First-principles data

formula & space group & system & method & remark & average volume per atom [Å³/atom] & experiment \\
\hline
orthorhombic Ni$_{3}$GeS$_{4}$ & Pmm2 & - & PBEsol & - & 16.3 & - \\
beta-tin(II) sulfide & - & - & MACE-MPA-0 (machine-learned potential) & - & 25.6 & SnS (Pnma): volume 24.54 Å³/atom (diffraction) \\
trigonal Fe$_{7}$Co$_{2}$ & P-3m1 & - & EAM (force field) & - & 11.6 & - \\
monoclinic Na$_{6}$AsPS$_{8}$ & Pm & [001] axis strained uniaxially by -2% & PET-OMAD-S (machine-learned potential) & - & 26.2 & - \\
orthorhombic KU$_{2}$S$_{6}$ & Immm & - & MACE-MPA-0 (machine-learned potential) & - & 23.6 & - \\
trigonal Nb$_{3}$CrAl$_{2}$Si$_{2}$ & P3m1 & - & HSE06 & - & 16.5 & - \\
1T-palladium diselenide & - & - & LDA & - & 18.7 & PdSe2 (Pbca): volume 21.20 Å³/atom (diffraction) \\
Pt3Mg7 & Im-3m & - & PBEsol & - & 19.6 & - \\
cubic bismuth monotelluride (BiTe) & Fm-3m & - & r2SCAN & - & 33.8 & volume 33.85 Å³/atom (diffraction) \\
tetragonal TiIr & P4/mmm & [110] axis strained uniaxially by -0.8% & LDA & - & 14.3 & unstrained TiIr (P4/mmm): volume 15.21 Å³/atom (diffraction) \\
tetragonal HfPd$_{2}$In & P4/mmm & [100] axis strained uniaxially by +0.75% & r2SCAN+SOC & - & 18.1 & - \\
rhombohedral W$_{2}$CoAl$_{3}$ & R-3m & biaxially strained by -1.5% in the (0001) plane & r2SCAN & - & 13.2 & - \\
tetragonal Al$_{3}$NbMo$_{4}$ & P4/mmm & biaxially strained by -1.5% in the (100) plane & r2SCAN & - & 15.4 & - \\
Rb4F3Br & Pmmm & - & SevenNet-l3i5 (machine-learned potential) & - & 29.4 & - \\
triclinic Fe$_{3}$AlInSi$_{3}$ & P-1 & biaxially strained by +2% in the (001) plane & r2SCAN & - & 13.2 & - \\
cubic Co$_{2}$LiSi & Fm-3m & - & PET-OMat-S (machine-learned potential) & - & 10.2 & - \\
Mg3Al2P4 & C2/c & - & rMS-RPBEl & - & 20.5 & - \\
orthorhombic MgCdZnHgTe$_{4}$ & Pmm2 & - & PET-OMAD-S (machine-learned potential) & - & 32.5 & - \\
NpNi2Si2 & I4/mmm & - & PBEsol & not the ground state & 14.4 & - \\
SrLa2Te2F4 & I4/mmm & +1% uniaxial strain along [001] & PET-OMat-S (machine-learned potential) & - & 21.6 & - \\
tetragonal Cs$_{2}$SnBr$_{4}$I$_{2}$ & I4/mmm & - & BLYP & - & 47.3 & - \\
cubic Ca$_{2}$RuBiO$_{6}$ & Fm-3m & - & PBEsol & - & 14.2 & - \\
anatase (titania) & - & biaxially strained by -1% in the (001) plane & Buckingham (force field) & - & 11.2 & unstrained TiO2 (I41/amd): volume 11.35 Å³/atom (298 K, diffraction) \\
monoclinic VW$_{2}$ & P2$_{1}$/m & - & r2SCAN & - & 15.1 & - \\